Benchmark for C12H8F2OS (P-1)

Volume: calculated: r²SCAN+rVV10 9.89 Å³/atom | expt.: 10.34 Å³/atom (150 K, diffraction)